[PW91+SOC] Ir (iridium): density of states N(E) averaged over approximately E_F ± 0.2 eV = 0.908 states/eV per atom, mean magnitude of the group velocity on the Fermi surface = 7.452 10⁵ m/s
[MACE-MPA-0 (machine-learned potential)] WHfAg2S6 [R3] (remark: without LO-TO splitting): highest-frequency Γ mode without LO–TO splitting = 409 cm⁻¹
[PET-MAD-S 1.6 (machine-learned potential)] WAsF [P-6m2] (remark: doubtful: it includes the strain energy of another functional's geometry): E_form = -0.5 eV/atom
[HSE06@PBE] ordered GaTe0.5Se0.5 [P-6m2], -3% biaxial strain in the (0001) plane: computed bandgap = 1.0 eV [experiment: GaTe0.5Se0.5 (alloy, monoclinic, C2/m): band gap = 1.8 eV (nanostructure, photoluminescence)]
[RPBE] IrCuAl6 [P-6m2], at 1.5 GPa: density of states N(E) averaged over approximately E_F ± 0.2 eV = 0.334 states/eV per atom
[r2SCAN] Pd6Ge2Si [P-6], -1.2% biaxial strain in the (0001) plane: average volume per atom = 15 Å³/atom
[PBE] FeBi2LaO6 [R3] (remark: doubtful): average electron effective mass = 4.38 m_0
[PBE] antiperovskite Co3SnC [Pm-3m], +1.2% biaxial strain in the (001) plane: theoretical density = 8.864 g/cm^3, mean nearest-neighbour distance = 2.084 angstrom, distance from cobalt to the closest atom in its first coordination shell = 1.905 angstrom, longest Co bond length in the first coordination shell = 1.944 angstrom, relative change in the (001) interplanar spacing = -0.858 %
[PBE] Sn2In3CoAg2 [Pm]: average volume per atom = 22 Å³/atom
[PBE+D3(BJ)] MoW3Se3Te5 [Pm], +1.6% uniaxial strain along [010]: density of states N(E) averaged over approximately E_F ± 0.4 eV = 0.294 states/eV per atom, elastic strain energy = 1.984 meV per atom, uniaxial stress (+ tensile, − compressive) = 1.795 GPa
[PBE+D3(BJ)] ordered CdSe0.5Te0.5 [R3m]: average volume per atom = 31 Å³/atom
[PET-OMAD-S (machine-learned potential)] Ti3Nb2N5 [R-3m], +0.8% biaxial strain in the (10-10) plane: average volume per atom = 10 Å³/atom